Calculated properties

HSE run on SrLaNO [R3m] finished: density = 5.907 g/cm3, average nearest-neighbor distance = 2.541 Å, a-axis lattice constant = 3.710 Å, lattice parameter c = 18.15 Å, mean nearest-neighbour (NN) distance of strontium for a coordination number of 6 = 2.686 Å
HSE run on Ba4Mg3Cd [Im-3m] finished: ΔH_f = -0.13 eV per atom
GGA-PBEsol run on WC-type TaN finished: mean density of states in a window of roughly ±0.4 eV centred on E_F = 0.063 states/eV per atom
RPA@r²SCAN run on Ru3P2 [P-3m1] finished: ΔH_f = -0.44 eV per atom
HSE run on Ti2AgAu [P2/m], 4 + 4 superlattice finished: computed energy gap = 0.00 eV
GGA-PBEsol run on Co2InS2 [I4/mmm] finished: computed energy gap = 0.00 eV
EV93 run on LaYCo2Bi4 [P4mm], 1 + 1 superlattice finished: mean density of states in a window of roughly ±0.4 eV centred on E_F = 0.595 states/eV per atom, spin polarization near the Fermi level = -9.48 %, maximum local spin moment = 1.052 μB
RPA@r²SCAN run on MgAuB4 [P6/mmm], superlattice with a 1 + 1 repeat finished: ΔH_f = 0.25 eV per atom
GGA-PBEsol run on ZrPtNiCd [F-43m] finished: average volume per atom = 16.3 Å³/atom
DFT-LDA run on Na2RhSbSe4 [P21/m], superlattice with a 2 + 2 repeat (remark: doubtful: it includes the strain energy of another functional's geometry) finished: ΔH_f = -0.62 eV per atom
HSE06+BSE run on CaBi2O4 [C2/m] finished: reflectance (589 nm) = 17.38 %, n(589 nm) = 2.430
MACE-MPA-0 (machine-learned potential) run on LaCuSi [P63/mmc] finished: average volume per atom = 21.7 Å³/atom [measured: volume = 21.41 Å³/atom (diffraction)]